DFT results

When CoZrSi2 [Pmn21] is calculated with GGA-PBE, the volume per atom is 14 Å³ per atom.
We ran r²SCAN on tetragonal La2AsN [P4/mmm, #123] and found that its volume per atom is 25 Å³ per atom.
We ran PBE+D3(BJ)-ATM+SOC on Ti [Im-3m] and found that its density of electronic states g(E) within roughly 0.2 eV on either side of the Fermi level is 2.152 states/eV per atom and its mean magnitude of the group velocity on the Fermi surface is 3.094 10⁵ m/s.
When cubic copper [Fm-3m, #225] is calculated with LDA, the density of electronic states g(E) within roughly 0.2 eV on either side of the Fermi level is 0.286 states/eV per atom, the mean magnitude of the group velocity on the Fermi surface is 11.29 10⁵ m/s, the isotropic shear modulus μ (Hill approximation) is 61.17 GPa, the VRH-averaged elastic modulus E is 164.8 GPa, the elastic modulus C11 is 221.8 GPa and the elastic modulus C12 is 159.0 GPa. Measurements on it find a shear modulus of 45 GPa (291 K), a Young's modulus of 120 GPa (fcc), a C11 of 167 GPa (fcc, 300 K, electromagnetic acoustic resonance) and a C12 of 121.4 GPa (cubic, single crystal, 298 K).
When tetragonal Co3Pt2Pd3 [P4mm, #99] is calculated with EAM (force field) (remark: without LO-TO splitting), the highest-frequency Γ mode without LO–TO splitting is 257 1/cm.
We ran SevenNet-l3i5 (machine-learned potential) on Ge7Si5 [P3m1] and found that its frequency of the lowest Γ-point optical mode (negative values denote imaginary frequencies) is 41.51 1/cm.
When cubic Sr2PbZrO6 [Fm-3m, #225] (at p = 2.5 GPa) is calculated with GGA-PBEsol (remark: doubtful), the hole eff. mass (directional harmonic avg.) is 1.228 m0.
When hexagonal Sc6GaTe2 [P-62m, #189] is calculated with SevenNet-l3i5 (machine-learned potential), the volume per atom is 23 Å³ per atom.